Calculated properties

formula & symmetry & case & functional & remark & calculated VBM–CBM gap [eV] & measured \\
\hline
YCrF6 & R-3 & - & PBEsol+SOC & - & 2.02 & - \\
ZrIr$_{2}$Zn & #225 & - & PBEsol & - & 0.00 & - \\
ZrO2 & P42/nmc & -2% biaxial strain in the (100) plane & evGW0@PBEsol & - & 5.80 & unstrained ZrO2 (tetragonal, P42/nmc): band gap = 5.8 eV \\
HgAlSBr & #156 & - & HSE06+D3 & - & 2.08 & - \\
La3GaC & Pm-3m & on the lattice of Gd3GaC & HSE03 & - & 0.00 & - \\
ordered GaAs$_{0.5}$Sb$_{0.5}$ & #8 & +1.5% strain applied along the [100] axis & mBEEF & - & 0.15 & unstrained GaAs0.5Sb0.5 (alloy, F-43m): band gap = 0.81 eV \\
BaCuAlSi$_{2}$ & #119 & -0.8% strain applied along the [001] axis & PBEsol & - & 0.00 & - \\
W$_{3}$MoS$_{5}$Se$_{3}$ & #156 & +0.8% strain applied along the [11$\bar{2}$0] axis & GFN1-xTB (tight binding) & doubtful: it relaxed to a cell whose proportions differ from the given one's by over 8% & 0.88 & - \\
AgZn$_{2}$InS$_{4}$ & #121 & - & HSE12s & - & 2.34 & Ag0.5In0.5ZnS2 (alloy): optical gap = 1.95 eV (solid solution of ZnS and AgInS2) \\
Nb$_{3}$Sc$_{2}$Zn & #123 & - & vdW-DF3-opt2 & - & 0.00 & - \\
LaCoNiP$_{2}$ & #119 & +2% isotropic strain within the (001) plane & PBEsol+SOC & - & 0.00 & - \\
InAl$_{2}$P$_{2}$Sb & #8 & under uniaxial strain of +2.4% in the [100] direction, other dimensions fixed & HSE06 & - & 1.64 & - \\
ordered Hf$_{3}$Te$_{0.5}$Se$_{1.5}$ & #38 & +1% isotropic strain within the (001) plane & LDA & - & 0.00 & - \\
InGaNBi & Pmn21 & on the lattice of InGaNSb & HSE06 & - & 0.00 & - \\
ordered NaBr$_{0.75}$Cl$_{0.25}$ & #38 & - & r2SCAN & - & 4.81 & - \\
MgCdSn$_{2}$P$_{2}$As$_{2}$ & #1 & +1.5% strain applied along the [100] axis & r2SCAN & - & 0.85 & - \\
MgSnPAs & I212121 & - & OFR2 & - & 1.07 & - \\
Sc3Ru2Ga & P4/mmm & - & HISS & - & 0.00 & - \\
In2CS & I-42d & - & OFR2 & - & 0.65 & - \\
2H-tungsten ditelluride & - & +1% strain applied along the [0001] axis & TASK & - & 1.16 & WTe2 (6-layer polytype, Pmn21): band gap = 0.03 eV (film, doped, 2 layers, 10 K, ARPES) \\
Zr$_{2}$Au & #140 & - & LDA & - & 0.00 & - \\
zinc blende Si$_{0.5}$Ge$_{0.5}$ & - & 1.5 GPa & AK13 & - & 1.50 & Si0.5Ge0.5 (alloy, amorphous): optical gap = 1.45 eV (film, hydrogenated a-Si,Ge:H, about 50 at.% Ge, glow discharge, Tauc plot) \\
Hg$_{6}$ZnS$_{2}$Se$_{5}$ & #160 & - & PBE0 & - & 0.65 & - \\
Ti$_{4}$CuZn & #123 & - & optB88-vdW & - & 0.00 & - \\
yttrium indium oxide & #161 & - & HSE06 & - & 4.26 & YInO3 (P63cm): band gap = 3.8 eV (powder, diffuse reflectance edge) \\
HfZr2TiO8 & P-42m & -1% biaxial strain in the (100) plane & PBEsol+DMFT & - & 4.78 & - \\
Ti$_{3}$Nb$_{2}$AlRu$_{6}$ & #12 & - & PBEsol & - & 0.00 & - \\
K2CaCdSb2 & P-4m2 & - & HSE06 & - & 1.33 & - \\
AlGaS$_{2}$Te & #9 & - & GW (G0W0 from HSE06) & - & 3.77 & - \\
CdGaSbS & R3m & -2.4% biaxial strain in the (11-20) plane, other dimensions held & HSE03 & - & 0.77 & - \\
Rb$_{2}$Te$_{5}$ & #12 & - & DD-RSH-CAM & - & 0.88 & - \\
Ta$_{3}$Cr & #123 & -1% isotropic strain within the (100) plane & HSE06 & - & 0.00 & - \\